DFT results

compound, symmetry, case, theory, remark, volume [Å³/atom], expt.
Au4Si, Im-3m, -, AM05, -, 19.1, -
ordered SnSe0.5S1.5, No. 166, -, MACE-MPA-0 (machine-learned potential), -, 24.8, -
Ba2LaRuO6, P-1, -, DFT (PBEsol), not the ground state, 15.3, volume = 15.59 Å³/atom (diffraction)
Sr2AgAs, No. 225, -, BEEF-vdW, -, 29.3, -
LaSe2, No. 71, +1.5% (010) biaxial strain, optB88-vdW, -, 30.3, -
Pb2ZnSnSe4, No. 10, -, DFT (PBEsol), -, 25.2, -
KSrRhF6, No. 149, +1% (11-20) biaxial strain, r2SCAN meta-GGA, -, 16.7, -
CSi7, No. 160, -, PET-MAD-S 1.6 (machine-learned potential), -, 17.6, -